Computed values

* iridium palladium nickel silicide (Ir$_{2}$PdNiSi$_{4}$) in Pm, monoclinic: rev-vdW-DF2 calculated energy gap 0.00 eV
* hexagonal sodium antimonide in P6$_{3}$/mmc, hexagonal, +2.4% biaxial strain parallel to (11$\bar{2}$0): GW (G0W0@PBEsol) calculated energy gap 0.75 eV; vs measured: Na3Sb (hexagonal, Na3As type, P63/mmc): band gap 1.1 eV (n-type)
* magnesium zinc oxide (MgZnO$_{2}$) in R$\bar{3}$m, rhombohedral, biaxially strained by -4.5% in the (0001) plane, cell otherwise fixed: GW (G0W0@PBEsol) calculated energy gap 5.32 eV; vs measured: MgZnO2 (alloy, P63mc): band gap 4.5 eV (film)
* Ga$_{3}$P$_{2}$N in Cc, monoclinic, uniaxial strain ε = -0.8% along [010]: HSE06@PBE calculated energy gap 1.76 eV
* 4H-SiC in P63mc, -1% biaxial strain in the (11-20) plane: PBEsol calculated energy gap 2.03 eV; vs measured: unstrained SiC (4H, P63mc): band gap 3.26 eV (indirect)
* NaAsSe$_{2}$ in R$\bar{3}$m, rhombohedral: HSE06@PBE calculated energy gap 1.30 eV; vs measured: NaAsSe2 (gamma, monoclinic Pc): band gap 1.87 eV (powder, 300 K, diffuse reflectance)
* YLuSi$_{2}$O$_{7}$ in C2/m, monoclinic: LDA calculated energy gap 4.58 eV
* Ga2Se3 in P6122, at 6 GPa: HSE06@PBE calculated energy gap 1.92 eV; vs measured: Ga2Se3 (phase not stated) at ambient pressure: band gap 2.0 eV
* Ni-Cu-Al compound NiCuAl in I$\bar{4}$m2, tetragonal: r²SCAN calculated energy gap 0.00 eV
* hexagonal lithium antimonide in P6$_{3}$/mmc, hexagonal: LDA (VWN) calculated energy gap 0.44 eV; vs measured: band gap 1.0 eV (hexagonal, n-type photocathode)
* orthorhombic tridymite (silica) in C222$_{1}$, orthorhombic: PBE calculated energy gap 5.52 eV; vs measured: SiO2 (α-quartz, P3121): band gap 8.9 eV
* Si$_{5}$Ge$_{7}$ in Cm, monoclinic: LDA calculated energy gap 0.25 eV
* Ge$_{5}$SiC$_{2}$ in R3m, rhombohedral, -1% biaxial strain parallel to (0001): AM05 calculated energy gap 0.00 eV
* niobium vanadium nitride (Nb$_{2}$VN$_{3}$) in P$\bar{6}$m2, hexagonal: PBEsol calculated energy gap 0.00 eV
* NaAuRe2O8 in I-4: AM05 calculated energy gap 1.24 eV
* barium monogermanide in Cmcm, orthorhombic, uniaxially strained by +2% along [001], zero transverse strain: PBEsol calculated energy gap 0.00 eV
* 9R-barium germanate in R$\bar{3}$m, rhombohedral: PBE calculated energy gap 1.19 eV
* Hf3GeO8 in Cmmm, at 6 GPa: PBEsol calculated energy gap 1.45 eV
* lead zirconium tin oxide (Pb$_{2}$ZrSnO$_{6}$) in P4/mmm, tetragonal: LDA (VWN) calculated energy gap 2.18 eV
* tin monoxide, 2D slab, +1.2% in-plane biaxial strain: WC calculated energy gap 2.90 eV
* AgAlS2 in P3m1, +2% uniaxial strain along [1-100], other dimensions held: AM05 calculated energy gap 1.81 eV; vs measured: unstrained AgAlS2 (I-42d): band gap 3.19 eV (single crystal, 300 K, thermoreflectance)
* WMo$_{3}$S$_{3}$Se$_{5}$ in P3m1, trigonal, +1.6% biaxial strain parallel to (0001): HSE06@PBE calculated energy gap 0.76 eV
* cadmium tin oxide (CdSn$_{3}$O$_{4}$), 2D slab: PBE calculated energy gap 1.84 eV
* Si$_{2}$COS in Cc, monoclinic, uniaxial strain ε = -2.4% along [010]: PBE0@PBE calculated energy gap 4.45 eV